crystal, space group, system, theory, calculated smallest direct gap [eV], lab value
Y2SSe2, P-6m2, -, SCAN, 1.950, -
M'-YTaO4, P2/c, -1.5% biaxial strain in the (100) plane, RPBE, 4.463, unstrained YTaO4 (C2/c): band gap 5.0 eV (transmittance)
SiGe5N8, Pm, -3% biaxial strain in the (001) plane, DFT-r2SCAN, 3.205, -
Ge2SnN4, R3m, -, mBJ, 2.123, -